Computed values

ordered Zr0.5Ti0.5Te2 (P2/m, no. 10), (100) plane strained biaxially by +2.4%
functional: DFT (LDA)
remark: doubtful: the average over energy may be far from the value at the Fermi level itself, and can even change the other way
mean density of states in a window of roughly ±0.2 eV centred on EF: 0.364 states/eV per atom

Mn5Co (P-62m, no. 189)
functional: DFT-PBEsol
remark: doubtful: two programs disagree under PBEsol
extinction coefficient at 589 nm: 6.056
refractive index at a wavelength of 193 nm: 0.906
extinction coefficient at 193 nm: 2.056

TaNb5C6 (R32, no. 155)
functional: DFT (LDA)
mean density of states in a window of roughly ±0.4 eV centred on EF: 0.431 states/eV per atom

InN (F-43m), at 5 GPa
functional: DFT-r2SCAN
cell volume per atom: 15.1 A^3/atom
experiment: InN (P63mc) at ambient pressure: volume = 15.39 Å³/atom (diffraction)